Simulation summary

YAlSe$_3$ (Pm) by G0W0 with the Bethe-Salpeter equation (from r2SCAN) → calculated G0W0+BSE optical gap 2.84 eV, G0W0-BSE energy of the first direct exciton 2.90 eV, calculated exciton binding energy E$_b$ accounted for in the optical band gap 0.35 eV
Mg$_3$MoO$_6$ (R3) by G0W0 with the Bethe-Salpeter equation (from r2SCAN) (remark: estimated for the indirect exciton, with the direct one at 3.32 eV) → calculated G0W0+BSE optical gap 3.14 eV
scheelite-type samarium vanadate by G0W0 with the Bethe-Salpeter equation (from r2SCAN) (remark: 4f levels left out) → calculated G0W0+BSE optical gap 3.69 eV, G0W0-BSE energy of the first direct exciton 3.71 eV, calculated exciton binding energy E$_b$ accounted for in the optical band gap 1.27 eV
PdSe2 (C2/c) by G0W0 with the Wannier-Mott model (from r2SCAN) (remark: with the binding by the Wannier-Mott model) → calculated G0W0+BSE optical gap 0.34 eV, G0W0-BSE energy of the first direct exciton 0.40 eV; vs experiment: PdSe2 (layered pentagonal, Pbca): band gap = 0.49 eV (300 K, photoconductor spectral response)
Li4P2O7 (P-1) by G0W0 with the Bethe-Salpeter equation (from r2SCAN) → calculated G0W0+BSE optical gap 8.27 eV, G0W0-BSE energy of the first direct exciton 8.30 eV, calculated exciton binding energy E$_b$ accounted for in the optical band gap 1.35 eV
strontium orthosilicate (Pnma) by G0W0 with the Bethe-Salpeter equation (from r2SCAN) → calculated G0W0+BSE optical gap 5.59 eV, G0W0-BSE energy of the first direct exciton 5.67 eV, calculated exciton binding energy E$_b$ accounted for in the optical band gap 0.81 eV
Ba$_3$Sr$_4$O$_7$ (Immm) by G0W0 with the Bethe-Salpeter equation (from r2SCAN) → calculated G0W0+BSE optical gap 4.00 eV, G0W0-BSE energy of the first direct exciton 4.02 eV, calculated exciton binding energy E$_b$ accounted for in the optical band gap 0.51 eV
KLiS2O7 (P-1) by G0W0 with the Bethe-Salpeter equation (from r2SCAN) → calculated G0W0+BSE optical gap 8.09 eV, G0W0-BSE energy of the first direct exciton 8.09 eV, calculated exciton binding energy E$_b$ accounted for in the optical band gap 1.72 eV
K$_4$Hf$_5$O$_{12}$ (P-3m1) by G0W0 with the Bethe-Salpeter equation (from r2SCAN) → calculated G0W0+BSE optical gap 4.96 eV, G0W0-BSE energy of the first direct exciton 4.96 eV, calculated exciton binding energy E$_b$ accounted for in the optical band gap 0.43 eV
Sr$_4$ZnO$_5$ (I4) by G0W0 with the Bethe-Salpeter equation (from r2SCAN) → calculated G0W0+BSE optical gap 4.26 eV, G0W0-BSE energy of the first direct exciton 4.31 eV, calculated exciton binding energy E$_b$ accounted for in the optical band gap 0.39 eV
PbMg8Cd3S12 (P1) by G0W0 with the Bethe-Salpeter equation (from r2SCAN) (remark: estimated for the indirect exciton, with the direct one at 3.13 eV) → calculated G0W0+BSE optical gap 2.80 eV
Mg2C3 (Pnnm) by G0W0 with the Bethe-Salpeter equation (from r2SCAN) (remark: estimated for the indirect exciton, with the direct one at 3.56 eV) → calculated G0W0+BSE optical gap 2.48 eV
K2Mo2O7 (P-1) by G0W0 with the Bethe-Salpeter equation (from r2SCAN) → calculated G0W0+BSE optical gap 3.80 eV, G0W0-BSE energy of the first direct exciton 3.80 eV, calculated exciton binding energy E$_b$ accounted for in the optical band gap 2.10 eV
Tl$_4$Si$_5$O$_{12}$ (C2/c) by G0W0 with the Bethe-Salpeter equation (from r2SCAN) → calculated G0W0+BSE optical gap 4.66 eV, G0W0-BSE energy of the first direct exciton 4.66 eV, calculated exciton binding energy E$_b$ accounted for in the optical band gap 0.75 eV
AuAsO$_4$ (C2/c) by G0W0 with the Bethe-Salpeter equation (from r2SCAN) → calculated G0W0+BSE optical gap 2.65 eV, G0W0-BSE energy of the first direct exciton 2.70 eV, calculated exciton binding energy E$_b$ accounted for in the optical band gap 1.65 eV
Sr$_8$Ga$_8$O$_{19}$ (Cm) by G0W0 with the Bethe-Salpeter equation (from r2SCAN) → calculated G0W0+BSE optical gap 3.54 eV, calculated exciton binding energy E$_b$ accounted for in the optical band gap 0.41 eV